Crystal & Space group & Case & Functional & Remark & Result & experiment \\
\hline
zinc tantalum nitride ZnTa$_2$N$_4$ & Fd$\bar{3}$m & - & QSGW & - & calculated VBM–CBM gap 1.13 eV & - \\
gold mercury sulfide AuHgS & C2/m & (001) face, 19.4 Å slab & r2SCAN & - & surface energy 0.74 J/m2 & - \\
hafnium ruthenium germanide Hf$_3$Ru$_4$Ge & Pmmm & substitutional Si impurity at the Ge site (Si$_{\mathrm{Ge}}$), 1 of 4 replaced & HSE06 & doubtful: it includes the strain energy of another functional's geometry & ΔE$_{sub}$ -0.45 eV & - \\
V5CoPt4 & P4/mmm & (110) surface, 3.8 Å film & PBEsol & - & work function φ 4.70 eV & - \\
Mg$_2$SSe & I$\bar{4}$2d & (110) face, 6.1 Å slab & HISS & - & calculated direct gap E$_g$,dir 4.210 eV & - \\
ScHf3Zr2 & P-62m & - & optB88-vdW & - & DOS near E$_F$ (about ±0.4 eV) 0.925 states/eV per atom & - \\
Pb$_2$MgSSe$_2$ & P3m1 & neutral Pb-on-S antisite defect (Pb$_{\mathrm{S}}$), calculated in a cell of 24 atoms & PBEsol & doubtful: the moment doesn't fit the electron count, so bands are partly filled on this k-mesh & calculated HOMO-LUMO energy gap ΔE$_{HL}$ 0.000 eV & - \\
Zr$_2$VCo$_2$Cu intermetallic & C2/m & - & AM05 & - & E$_f$ -0.24 eV/atom & - \\
Ca5In & P4/mmm & - & r2SCAN & - & DOS near E$_F$ (about ±0.4 eV) 0.871 states/eV per atom & - \\
WAg intermetallic & Cmme & (100) face, 9.4 Å slab & LDA & - & DOS near E$_F$ (about ±0.2 eV) 0.596 states/eV per atom & - \\
HfSnGe$_2$O$_7$ & C2 & neutral F interstitial (F$_{\mathrm{i}}$), calculated in a cell of 33 atoms & r2SCAN & - & net spin magnetization integrated over the cell 1 Bohr magnetons; largest single-site spin moment (m$_{max}$) 0.226 Bohr magnetons & - \\
MgIrZn2 & I4/mmm & Pt substituting for Ir, 1 in 9 & TASK & - & DOS near E$_F$ (about ±0.4 eV) 0.293 states/eV per atom & - \\
Cd$_{10}$SSe$_5$Te$_4$ & P1 & neutral Cu interstitial (Cu$_{\mathrm{i}}$), calculated in a cell of 40 atoms & r2SCAN & - & largest host-atom relaxation distance 0.244 Å & - \\
NbIr & P4/mmm & Ca substituting for Ir, 1 in 16 & r²SCAN+rVV10+SOC & - & DOS near E$_F$ (about ±0.4 eV) 0.728 states/eV per atom & - \\
LaYSc$_6$ intermetallic & P$\bar{6}$m2 & neutral Sc-site vacancy (V$_{\mathrm{Sc}}$) (site 2 of 2), 24-atom supercell, referenced to the pure elements & PBEsol & - & defect formation enthalpy ΔH$_f$ 1.49 eV & - \\
Al$_7$P$_3$As$_4$ & P1 & substitutional S impurity at the As site (S$_{\mathrm{As}}$) (site 4 of 4), 1 of 8 replaced & r2SCAN & - & unit cell dimension a 3.967 Å; unit cell dimension b 6.795 Å; length of lattice vector c 11.72 Å; doped-site bond distance d$_{avg}$, averaged over the 4 nearest neighbours 2.438 Å; ΔV/V (per-atom volumes) -1.374 % & - \\
TaW3Se6Te2 & P3m1 & Sb substituting for Te (next to 3 Ta), 1 in 6 & r²SCAN+D3(BJ) & - & DOS near E$_F$ (about ±0.4 eV) 0.220 states/eV per atom & - \\
La$_2$ZnGa$_3$Al$_4$ intermetallic & P$\bar{4}$m2 & substitutional Si impurity at the Ga site (Si$_{\mathrm{Ga}}$) (5-fold site), 1 of 12 replaced & r²SCAN+SOC & - & DOS near E$_F$ (about ±0.4 eV) 0.374 states/eV per atom & - \\
TiZrSe$_2$Te$_2$ & P2/m & - & rVV10 & - & atomic volume 27.2 A^3/atom & - \\
hafnium tin selenide Hf$_2$SnSe$_6$ & C2/m & neutral interstitial Se (Se$_{\mathrm{i}}$), calculated in a cell of 27 atoms & r²SCAN+D3(BJ) & - & largest host-atom relaxation distance 0.581 Å & - \\
iron chromium selenide FeCr$_2$Se$_4$ & C2/m & (010) face, 7.2 Å slab & PBEsol & - & DOS near E$_F$ (about ±0.2 eV) 0.539 states/eV per atom; spin polarization P close to the Fermi level 40.51 %; largest single-site spin moment (m$_{max}$) 2.654 Bohr magnetons & - \\
cobalt nickel silicide Co$_3$Ni$_3$Si$_4$ & Pmm2 & neutral Si-site vacancy (V$_{\mathrm{Si}}$) (site 2 of 4), 30-atom supercell, referenced to the pure elements & PBEsol & - & defect formation enthalpy ΔH$_f$ 2.87 eV & - \\
yttrium bismuth telluride Y$_6$Bi$_5$Te & C2/m & (010) face, 19.8 Å slab & HSE06 & - & DOS near E$_F$ (about ±0.2 eV) 0.262 states/eV per atom & - \\
LuYCl$_3$F$_3$ & Fmm2 & - & r2SCAN & - & E$_f$ -3.44 eV/atom & - \\
chalcopyrite GaAgSe$_2$ & - & substitutional Pd impurity at the Ag site (Pd$_{\mathrm{Ag}}$), 1 of 10 replaced & LMBJ & - & net spin magnetization integrated over the cell 1 Bohr magnetons; largest single-site spin moment (m$_{max}$) 0.627 Bohr magnetons & - \\
calcium titanium oxide CaTi$_2$O$_4$ & Cmcm & substitutional P impurity at the O site (P$_{\mathrm{O}}$) (next to 2 Ca and 3 Ti), 1 of 24 replaced & r2SCAN & - & ΔE$_{sub}$ 6.76 eV & - \\
gold antimonide Au$_7$Sb$_3$ & P$\bar{1}$ & neutral Sb-site vacancy (V$_{\mathrm{Sb}}$) (8-fold site), calculated in a cell of 30 atoms & rev-vdW-DF2 & - & DOS near E$_F$ (about ±0.4 eV) 0.381 states/eV per atom & - \\
PtSrTeO$_6$ & P312 & - & HSE06 & - & E$_f$ -1.45 eV/atom & - \\
SnGe$_3$Te$_4$ & R3m & - & HSE06 & - & calculated largest gap near E$_F$ 0.334 eV; calculated HOMO-LUMO energy gap ΔE$_{HL}$ 0.334 eV & - \\
Ni$_3$Ga$_7$ intermetallic & Im$\bar{3}$m & - & r2SCAN & - & unit cell dimension a 8.364 Å & a = 8.428 Å (single crystal, single-crystal X-ray diffraction) \\
Al$_3$In$_4$P$_2$As$_5$ & P1 & substitutional S impurity at the As site (S$_{\mathrm{As}}$) (site 2 of 5), 1 of 10 replaced & r2SCAN & doubtful & ΔE$_{sub}$ 0.23 eV & - \\
WVS4 & Cm, monoclinic & atomically thin sheet, 1L & LDA & - & DOS near E$_F$ (about ±0.2 eV) 0.499 states/eV per atom & - \\